Computed values

Mg₃NiO₄ in Pm3̄m | PBEsol+U (remark: without LO-TO splitting) | ω_max(Γ): 521 1/cm
V₃O₃(PO₄) in R3m | r²SCAN+U | E_above_hull: 20 meV/atom | crystal density: 3.82 g/cm³
BaPdF4 in I4/mcm, electrons | HSE06 + SOC | peak relaxation-time-normalized power factor at 300 K: 11 ×10¹⁰ W/(m K² s) | peak relaxation-time-normalized power factor at 600 K: 21 ×10¹⁰ W/(m K² s) | peak relaxation-time-normalized power factor at 900 K: 22 ×10¹⁰ W/(m K² s)
AuSn in Pnma | DFT (r2SCAN) | ħω_max: 18 meV
Gd₅Mo₂O₁₂ in P1 | r²SCAN+U and HSE06 | highest polar longitudinal optical phonon frequency: 768 1/cm
PbPtF₆ in R3̄m, conduction electrons | HSE06 + SOC | thermopower S with 1e+18 carriers/cm³ at 900 K: -614 μV K⁻¹ | thermopower S with 1e+19 carriers/cm³ at 900 K: -417 μV K⁻¹ | thermopower S with 1e+20 carriers/cm³ at 900 K: -232 μV K⁻¹ | thermopower S with 1e+21 carriers/cm³ at 900 K: -114 μV K⁻¹
stannous selenide in P2₁/m, T/K = 300 | r²SCAN+rVV10 | κ_L along a: 1.2 W m⁻¹ K⁻¹ | lattice contribution to the b-axis thermal conductivity: 2.0 W m⁻¹ K⁻¹ | c-axis lattice thermal conductivity: 0.84 W m⁻¹ K⁻¹; vs lab value: SnSe (Pnma): thermal conductivity 1.7 W/(m K) (along c, 300 K, PPMS thermal transport option and laser flash); SnSe (orthorhombic distorted rock salt, Pnma): thermal conductivity 0.02 W/(cm K) (300 K)
cadmium polonide in F4̄3m, hole carriers | HSE06 + SOC | thermopower S with 1e+18 carriers/cm³ at 600 K: -45 μV K⁻¹ | thermopower S with 1e+19 carriers/cm³ at 600 K: 53 μV K⁻¹ | thermopower S with 1e+20 carriers/cm³ at 600 K: 136 μV K⁻¹
CuAlSiSe₄ in I4̄ | DFT (r2SCAN) | highest longitudinal piezoelectric constant e: 0.09 C/m2 | effective d_33 along the optimum direction: 1.4 pC/N | largest shear piezoelectric modulus d: 4.4 pC/N | magnitude of the piezoelectric charge constant under hydrostatic pressure: 0.0 pC/N | largest longitudinal piezoelectric voltage constant: 18.2 mV m/N | maximum thickness-mode electromechanical coupling coefficient k_t²: 0.1 %
BaSr₂AsN in P4/mmm, conduction electrons | r²SCAN + SOC (remark: The undoped crystal's own electrons and holes change the coefficient by 10 μV/K or more up to 10¹⁸ per cm³ at 300 K, up to 10¹⁹ at 600 K and up to 10²⁰ at 900 K, and the second set's often at heavier doping and lower temperature too. Those values hang on the gap, and on giving electrons and holes the same relaxation time. r2SCAN usually makes a gap too narrow. HSE06 gives these bands a gap of 0.50 eV) | thermopower S with 1e+18 carriers/cm³ at 300 K: -134 μV K⁻¹ | thermopower S with 1e+19 carriers/cm³ at 300 K: -173 μV K⁻¹ | thermopower S with 1e+20 carriers/cm³ at 300 K: -67 μV K⁻¹
Ba₃MgIr₂O₉ in P3̄m1 | DFT (r2SCAN) | single-axis rms displacement u_rms (Ba, 0 K): 0.034 Å | single-axis rms displacement u_rms (Mg, 0 K): 0.051 Å | single-axis rms displacement u_rms (Ir, 0 K): 0.025 Å | single-axis rms displacement u_rms (O, 0 K): 0.057 Å
Mn₂CrGeS₆ in R3 | DFT (r2SCAN) | vib. free energy (50 K): 39 meV/atom | vib. free energy (100 K): 36 meV/atom | vib. free energy (200 K): 22 meV/atom | vib. free energy (298 K): -2 meV/atom | vib. free energy (600 K): -117 meV/atom | vib. free energy (1000 K): -330 meV/atom
Sr4Zr4O11 in Pm | DFT (r2SCAN) (remark: signs depend on the cell's orientation) | piezoelectric matrix element e31 (stress-charge form): 0.37 C/m2 | piezoelectric matrix element e32 (stress-charge form): -0.08 C/m2 | piezoelectric matrix element e33 (stress-charge form): 1.04 C/m2 | piezoelectric matrix element e35 (stress-charge form): -0.79 C/m2
PdSe₆Br₂ in P1̄, T/K = 600 | r²SCAN+rVV10 | median speed of the phonons responsible for heat conduction along the easiest heat-flow direction: 1.6 km s⁻¹ | median relaxation time τ of the heat carriers in the direction of maximum thermal conductivity: 3.2 ps
gold monofluoride in Pnma | r²SCAN+rVV10 | centroid of the Au-projected phonon DOS: 126 1/cm | centroid of the F-projected phonon DOS: 282 1/cm
Sr₂CuZn₂P₃ in P6₃/mmc, hole carriers | HSE06 + SOC | thermopower S with 1e+18 carriers/cm³ at 300 K: 459 μV K⁻¹ | thermopower S with 1e+19 carriers/cm³ at 300 K: 268 μV K⁻¹ | thermopower S with 1e+20 carriers/cm³ at 300 K: 108 μV K⁻¹
Mg2Ir5B2As in P4/mbm | r²SCAN + SOC (remark: The undoped crystal's own electrons and holes change the coefficient by 10 μV/K or more up to 10²¹ per cm³ at 300 K, up to 10²¹ at 600 K and up to 10²¹ at 900 K, and the second set's often at heavier doping and lower temperature too. Those values, of which some even have their sign reversed, hang on the overlap, and on giving electrons and holes the same relaxation time. r2SCAN can close a real gap) | Seebeck tensor component S_aa at 300 K without doping: -7 μV K⁻¹ | Seebeck tensor component S_aa at 600 K without doping: -11 μV K⁻¹ | Seebeck tensor component S_aa at 900 K without doping: -10 μV K⁻¹ | Seebeck coefficient S_c of the undoped material at 300 K: -1 μV K⁻¹ | Seebeck coefficient S_c of the undoped material at 600 K: -3 μV K⁻¹ | Seebeck coefficient S_c of the undoped material at 900 K: -4 μV K⁻¹
Sr6YAl(BO3)6 in R-3, at 600 K | DFT (r2SCAN) | intragranular κ_lat along the a axis (grain size 100 nm): 1.3 W m⁻¹ K⁻¹ | intragrain lattice thermal conductivity along b for a grain size of 100 nm: 1.3 W m⁻¹ K⁻¹ | lattice thermal conductivity along the c axis within a single 100 nm grain: 1.4 W m⁻¹ K⁻¹
BaAg₂GeF₈ in P2/m | DFT (r2SCAN) (remark: has imaginary modes) | softest phonon mode frequency (negative if unstable): -11 1/cm | phonon cut-off frequency ν_max: 637 1/cm | highest Γ-point LO phonon wavenumber: 635 1/cm
ZnAl₂B₂₈ in P1, hole carriers | r²SCAN + SOC (remark: The undoped crystal's own electrons and holes change the coefficient by 10 μV/K or more up to 10¹⁹ per cm³ at 900 K, and the second set's often at heavier doping and lower temperature too. Those values hang on the gap, and on giving electrons and holes the same relaxation time. r2SCAN usually makes a gap too narrow. HSE06 gives these bands a gap of 1.27 eV) | peak relaxation-time-normalized power factor at 300 K: 9.2 ×10¹⁰ W/(m K² s) | peak relaxation-time-normalized power factor at 600 K: 18 ×10¹⁰ W/(m K² s) | peak relaxation-time-normalized power factor at 900 K: 23 ×10¹⁰ W/(m K² s)
CsAlBP2O8(OH) in P21/c | DFT (r2SCAN) | rms displacement u_rms of Cs along [100] at T = 298 K: 0.125 Å | b-axis RMS displacement of Cs at 298 K: 0.116 Å | root mean square atomic displacement (Cs, ∥ c, 298 K): 0.116 Å | rms displacement u_rms of Al along [100] at T = 298 K: 0.073 Å | b-axis RMS displacement of Al at 298 K: 0.073 Å | root mean square atomic displacement (Al, ∥ c, 298 K): 0.068 Å
Sc₂RuAg in P4/mmm | DFT (r2SCAN) | λ_ep: 0.25 | percentage of the electron-phonon coupling constant λ from the three lowest branches: 45 % | superconducting transition temperature: 0.00 K | anisotropic T_c: 0.00 K | Sommerfeld constant γ including the electron-phonon factor (1 + λ): 5.8 mJ/(K² mol of formula units) | N(E_F) for both spins: 0.49 per eV per atom
Ba2SrHf2O7 in I4/mmm, electrons | r²SCAN + SOC | thermopower S with 1e+18 carriers/cm³ at 900 K: -713 μV K⁻¹ | thermopower S with 1e+19 carriers/cm³ at 900 K: -514 μV K⁻¹ | thermopower S with 1e+20 carriers/cm³ at 900 K: -317 μV K⁻¹ | thermopower S with 1e+21 carriers/cm³ at 900 K: -122 μV K⁻¹
scandium orthoaluminate perovskite in Pnma, O 1s core level, reference: IrO2, in space group 136 | DFT (r2SCAN) | core-level binding energy referenced to the VBM: 528.17 eV | XPS binding energy shift: -1.83 eV | initial-state BE shift: -3.88 eV | final-state contribution to the core-level shift: 2.05 eV